{"compound": "CoPO4", "space_group": "#4", "method": "r²SCAN+U", "VB1–VB2 splitting in the spin channel of the VBM [eV]": 0.00}
{"compound": "Rb2BrF", "space_group": "#129", "method": "r²SCAN+rVV10", "Bader volume averaged over Rb sites [Å3]": 28.2, "Bader volume averaged over Br sites [Å3]": 50.2, "Bader volume averaged over F sites [Å3]": 17.2}
{"compound": "PbMnRh2", "space_group": "#225", "method": "r²SCAN", "volume [Å3/atom]": 16, "expt.": "volume = 15.87 Å³/atom (diffraction)"}
{"compound": "DyPmK2S4", "space_group": "#10", "method": "r²SCAN+rVV10", "n-type DOS effective mass [m_e]": 1.0, "conduction band effective density of states Nc at 300 K [per cm³]": 2.6e+19, "energy separation between the two lowest conduction bands [eV]": 0.03, "hole effective mass [m_e]": 0.87, "density-of-states mass md* for holes [m_e]": 1.6, "300 K effective density of valence-band states NV [per cm³]": 5.3e+19}
{"compound": "C8H14AgNO5S", "space_group": "P-1", "method": "r²SCAN+rVV10 shifted to the HSE06 gap", "energy at which direct absorption first reaches 1 per micrometre [eV]": 4.41, "theoretical absorption onset relative to the band gap [eV]": 0.10, "energy at which direct absorption first reaches 10 per micrometre [eV]": 4.50, "direct optical absorption coefficient α at λ = 589 nm [per μm]": 0.00, "ideal solar cell efficiency for a 0.5 μm thick absorber with direct absorption only [%]": 0.0}
{"compound": "NbLi6CsO6", "space_group": "#166", "method": "r²SCAN", "shortest Li–O distance [Å]": 1.95, "shortest Nb–O distance [Å]": 2.02, "shortest Cs–Li distance [Å]": 3.00}
{"compound": "Ca2InBi5", "space_group": "Cmmm", "method": "r²SCAN+rVV10", "calcium 3d density of states at the Fermi energy per eV per calcium atom": 0.29, "indium 5s density of states at the Fermi energy per eV per indium atom": 0.19, "indium 5p density of states at the Fermi energy per eV per indium atom": 0.36, "bismuth 6s density of states at the Fermi energy per eV per bismuth atom": 0.046, "bismuth 6p density of states at the Fermi energy per eV per bismuth atom": 0.59}
{"compound": "MoEuO4Cl", "space_group": "#2", "method": "r²SCAN", "depth of the other spin channel's band edge below the valence band maximum [eV]": 0.14, "opposite-spin CBM relative to the overall CBM [eV]": 3.07}
{"compound": "PbCa3Na2O6", "space_group": "#12", "method": "r²SCAN shifted to the HSE06 gap", "refractive index n (λ → ∞)": 1.95, "high-frequency dielectric constant ε∞": 3.80, "optical constant n at 589 nm": 2.02, "Δn(λ → ∞)": 0.037, "birefringence at a wavelength of 589 nm": 0.049, "Abbe value": 15}
{"compound": "PdMg2Ca8", "space_group": "#12", "method": "r²SCAN", "G [GPa]": 10.0, "elastic modulus (E) [GPa]": 26.2, "transverse contraction ratio": 0.31, "crystal density [g/cc]": 2.08, "bulk modulus −V(∂P/∂V) [GPa]": 23.1, "universal anisotropic index": 0.81}
{"compound": "α-V2Cu3O8", "method": "r²SCAN", "stiffness matrix element C45 [GPa]": -5.3, "stiffness matrix element C46 [GPa]": 5.6, "stiffness matrix element C56 [GPa]": -11.0}
{"compound": "Ti3TaW", "space_group": "C2/m", "method": "r²SCAN", "Fermi-level DOS including spin-orbit effects [per eV per atom]": 1.20, "SOC-corrected cohesive energy [eV atom⁻¹]": 5.79}
{"compound": "Ga4Nb2Zr", "space_group": "#139", "method": "r²SCAN", "ρλ product along the least favorable axis [×10⁻¹⁶ Ω m²]": 39.1}
{"compound": "Ir2EuP2", "space_group": "#154", "method": "r²SCAN", "main component Vzz of the EFG tensor at Eu [×10²¹ V/m²]": -6.55, "asymmetry parameter of the electric field gradient at Eu": 0.80, "magnitude of the Eu quadrupole coupling constant [MHz]": 143, "frequency of the uppermost Eu NQR line [MHz]": 39.1, "main component Vzz of the EFG tensor at P [×10²¹ V/m²]": -2.81, "asymmetry parameter of the electric field gradient at P": 0.31}
{"compound": "NiCe2LiS5", "space_group": "#36", "method": "r²SCAN", "shortest Ni–S distance [Å]": 2.20, "shortest Li–S distance [Å]": 2.46, "shortest Ce–S distance [Å]": 2.82}
{"compound": "LiNi(CO3)(SO4)", "space_group": "P21", "method": "r²SCAN+U", "volume [Å3/atom]": 12}
{"compound": "MoLi2KF6", "space_group": "#5", "method": "r²SCAN+U", "300 K effective density of valence-band states NV [per cm³]": 2.4e+21, "VB1–VB2 splitting in the spin channel of the VBM [eV]": 0.01}
{"compound": "Ti5P3O", "space_group": "P63/mcm", "method": "r²SCAN", "titanium 3d density of states at the Fermi energy per eV per titanium atom": 0.63, "phosphorus 3p density of states at the Fermi energy per eV per phosphorus atom": 0.067, "oxygen 2p density of states at the Fermi energy per eV per oxygen atom": 0.050}
{"compound": "Ga4Sc3La2", "space_group": "#14", "method": "r²SCAN", "nearest-neighbour Ga–Ga distance [Å]": 2.63, "shortest Sc–Ga distance [Å]": 2.86, "shortest La–Ga distance [Å]": 3.11}
{"compound": "Ca2ScPt7As3", "space_group": "I-4m2", "method": "r²SCAN", "imaginary part of the interband dielectric function at 3 eV": 12, "imaginary part of the interband dielectric function at 5 eV": 7.9}
{"compound": "ThCaNa2F8", "space_group": "#119", "method": "r²SCAN", "mean Bader effective charge QB of Na [e]": 0.91, "mean Bader effective charge QB of Ca [e]": 1.70, "mean Bader effective charge QB of Th [e]": 3.01, "mean Bader effective charge QB of F [e]": -0.82}
{"compound": "PdNi6Ca3B2", "space_group": "#166", "method": "r²SCAN", "Bader volume averaged over Ca sites [Å3]": 12.7, "Bader volume averaged over Ni sites [Å3]": 14.6, "Bader volume averaged over Pd sites [Å3]": 22.3, "Bader volume averaged over B sites [Å3]": 8.0}
{"compound": "Au9MnMg2", "space_group": "#123", "method": "r²SCAN", "manganese 3d density of states at the Fermi energy per eV per manganese atom": 0.30, "gold 5d density of states at the Fermi energy per eV per gold atom": 0.092}
{"compound": "ZnAu6Ti2", "space_group": "#12", "method": "r²SCAN", "Fermi-level DOS including spin-orbit effects [per eV per atom]": 0.42}